Computed values

PET-OMat-S (machine-learned potential) predicts that cubic ZrN has a polycrystalline longitudinal sound velocity of 7.554 km/s, a transverse wave speed c$_T$ in a polycrystalline solid of 4.236 km/s and a Debye temperature (elastic) of 610.8 K. Measurements on it find a Debye temperature of 515 K (B1, calorimetric, computed per mole of metal atoms only, low-temperature specific heat).
GGA-PBE gives BeCdSi$_2$P$_4$ (I$\bar{4}$, No. 82) (8 GPa) a unit-cell edge length a of 5.249 Å, a lattice parameter c of 10.26 Å, a density of 3.542 g/cc, an average nearest-neighbor distance of 2.204 Å, a distance from phosphorus to the closest atom in its first coordination shell of 2.146 Å and a longest center-to-vertex distance in the P coordination polyhedron of 2.452 Å.
GGA-PBEsol predicts that SnSiO$_4$ (Cmmm, No. 65) (+2% (001) biaxial strain) has an ε$_s$ of 13.5.
PET-OMat-S (machine-learned potential) predicts that Hf$_3$Zr$_2$N$_5$ (R$\bar{3}$m, No. 166) has a Voigt–Reuss–Hill shear modulus of 133.1 GPa, a Young's modulus E in the Hill approximation of 338.2 GPa, a Poisson's ratio (Voigt–Reuss–Hill average) of 0.271, a polycrystalline longitudinal sound velocity of 6.190 km/s, a transverse wave speed c$_T$ in a polycrystalline solid of 3.471 km/s and a Debye temperature (elastic) of 504.5 K.
GGA-PBEsol gives ilmenite MgSnO$_3$ (2.5 GPa) a cell volume per atom of 11.2 Å3/atom.
r²SCAN predicts that PtPd2NiSi4 (Pm) (+2% biaxial strain in the (001) plane) has a DOS near E$_F$ (about ±0.2 eV) of 0.227 states/eV per atom.
GGA-PBE gives Ga$_2$Al$_3$BN$_6$ (Cm, No. 8) a calculated bandgap of 3.25 eV.
GGA-PBEsol predicts that ZrGeO$_4$ (Cmmm, No. 65) (cell parameters taken from TiGeO$_4$) has a calculated lowest direct bandgap of 1.683 eV.
LDA predicts that RbNaO (P4/nmm, No. 129) has a cell volume per atom of 20.7 Å3/atom.
GGA-PBEsol gives CrNbN$_2$ (P4/mmm, No. 123) a net magnetic moment μ of 0.57 Bohr magnetons per atom.
LDA predicts that Hf$_2$WMo$_3$N$_6$ (P3m1, No. 156) has a DOS near E$_F$ (about ±0.4 eV) of 0.400 states/eV per atom.
GGA-PBEsol gives Mg$_2$RuO$_4$ (Cmce, No. 64) a net magnetic moment μ of 0.28 Bohr magnetons per atom.
r²SCAN gives CaWO4 (I41/a) a lowest q = 0 optical phonon frequency ν$_{opt}$ (minus sign if imaginary) of 84.83 cm^-1.
rVV10 gives Sr2ZrHfO6 (P4/mmm) (at 8 GPa) a calculated lowest direct bandgap of 3.837 eV.
rev-vdW-DF2 gives PtPdSi (F$\bar{4}$3m, No. 216) (uniaxial strain ε = -3% along [001]) a lowest q = 0 optical phonon frequency ν$_{opt}$ (minus sign if imaginary) of 165.7 cm^-1.
r²SCAN gives NaMg$_4$LaBi$_4$ (P2/m, No. 10) (remark: doubtful: it includes the strain energy of another functional's geometry) a formation energy per atom of -0.59 eV per atom.
MACE-MPA-0 (machine-learned potential) predicts that SnHfO3 (Pm-3m) has a cell volume per atom of 14.2 Å3/atom.
GGA-PBE predicts that TiYSc2O6 (R32) has a largest local spin magnetic moment μ$_{spin}$ of 0.788 μB.
GGA-PBE gives MgY$_2$Te$_4$ (P$\bar{6}$m2, No. 187) a harmonic mean of the directional hole effective masses of 0.722 m₀, a Voigt–Reuss–Hill shear modulus of 4.73 GPa, a Young's modulus E in the Hill approximation of 13.55 GPa, a c$_{11}$ of 36.35 GPa and a c$_{12}$ of 34.35 GPa.
GFN1-xTB (tight binding) gives a 2D sheet of MoSSe an electron band mass of 0.56 m₀.
PBE+D3(BJ) predicts that AuAlI$_4$ (R$\bar{3}$m, No. 166) has a unit-cell edge length a of 4.093 Å, a lattice parameter c of 38.49 Å, a density of 6.527 g/cc, an average nearest-neighbor distance of 2.901 Å, a distance from aluminum to the closest atom in its first coordination shell of 2.888 Å and a longest center-to-vertex distance in the Al coordination polyhedron of 2.888 Å.
PET-MAD-S 1.6 (machine-learned potential) predicts that V$_3$B$_2$ (P4/mbm, No. 127) has a cell volume per atom of 9.8 Å3/atom. Measurements on V3B2 (P4/mbm) find a volume of 10.02 Å³/atom (diffraction).
GGA-PBEsol predicts that TaNbW$_2$Si$_8$ (Cmmm, No. 65) (ordering with Cmmm symmetry, 100% of pairs unlike) has a cell volume per atom of 13.9 Å3/atom.
GGA-PBEsol gives SnGeO$_4$ (Cmmm, No. 65) (5 GPa) a longest center-to-vertex distance in the Ge coordination polyhedron of 1.934 Å and a change in cell volume of -2.192 %.